| compound | space group | case | measured | functional | remark | ionization potential [eV] |
|---|---|---|---|---|---|---|
| W₃S₄Se₂ | Cm, monoclinic | sheet, 1 layer | - | DFT-PBE | doubtful | 5.72 |
| lanthanum aluminate | I4/mcm, tetragonal | (1 0 0) surface, 8.1 Å film | - | WC | - | 6.07 |
| phosphorus | - | sheet, under +0.8% of biaxial strain in its plane | - | DFT-PBEsol | - | 5.08 |
| hafnium titanate | P2₁2₁2, orthorhombic | (0 1 0) surface, 7.6 Å film | - | HSEsol | - | 7.61 |
| ScSbSTe₂ | R3m, rhombohedral | sheet, 1 layer | - | optB88-vdW | doubtful | 4.23 |
| SnGeO₄ | P-42₁m, tetragonal | (1 0 0) surface, 6.9 Å film | - | PBE0@PBE | - | 9.73 |
| beta-silicon nitride | - | (0001) surface, 7.3 Å film | - | HSE06@PBE | - | 6.69 |
| Ga₂TeSe | P6₃mc, hexagonal | sheet, 2 layers | - | HSE06@PBE | doubtful | 5.85 |
| InGaN2 | Cm | (010) surface, 6.7 Å film | - | HSE06@PBE | - | 6.20 |
| Ge2SSe | Pmc21 | sheet, 4 layers | Ge2SSe (alloy, Pnma): ionisation energy = 5.6 eV (XPS) | HSE06@PBE | doubtful | 4.72 |
| WIrO₄ (tungsten iridium oxide) | P-42₁m, tetragonal | (1 0 0) surface, 9.2 Å film | - | DFT-PBE | - | 5.26 |
| GaAl₃PAs₃ | Cm, monoclinic | (0 1 0) surface, 4.0 Å film | - | WC | - | 5.64 |
| Ag2S | Cmcm | (010) surface, 3.7 Å film | - | DFT-PBE | - | 5.79 |
| Zn2SO | P4/mmm | (110) surface, 4.7 Å film | - | DFT-PBEsol | - | 5.81 |
| Cd₂Zn₃S₄Te | R3m, rhombohedral | (11-20) surface, 6.1 Å film | - | revPBE+D3 | - | 5.36 |
| 2H-gallium(II) sulfide | - | sheet, 1 layer | GaS (P63/mmc): ionisation energy = 6.5 eV (ultraviolet photoemission in ultrahigh vacuum) | PBE+D4 | - | 6.37 |
| MgTe₃ (magnesium telluride) | P-42₁m, tetragonal | (1 0 0) surface, 15.5 Å film | - | RPBE | doubtful: the cells may differ in a second way, such as a distortion that only some of them made, so their differences needn't come from the stated change | 4.57 |
| cotunnite (lead chloride) | Pnma, orthorhombic | (1 0 0) surface, 7.5 Å film | - | HSE06@PBE | - | 6.40 |
| lanthanum yttrium oxide | P3m1, trigonal | (11-20) surface, 5.7 Å film | - | PW91 | - | 3.64 |
| Ga₃TeSe₂ | - | sheet | - | DFT-PBE | - | 5.58 |
| BiSbSe₂Te | - | V_Se⁰ defect (next to 2 Bi and 1 Sb) in a sheet, 20-atom cell | - | DFT-PBEsol | - | 5.05 |
| MgZnCl4 | - | Cu substituting for Zn in a sheet, 16.7% Cu | - | HSE06+D3(BJ) | - | 8.63 |
| GaAl₄As₃Sb₂ | R3m, rhombohedral | (11-20) surface, 6.2 Å film | - | hybrid DFT (HSE06) | - | 5.53 |
| WSeTe | P-3m1, trigonal | sheet, 4 layers | - | SCAN | - | 4.20 |